Simulation summary

TPSS predicts that B1 ZnO has a volume of 9.9 A^3/atom. In the lab, ZnO (P63mc) shows a volume of 11.90 Å³/atom (293 K, diffraction).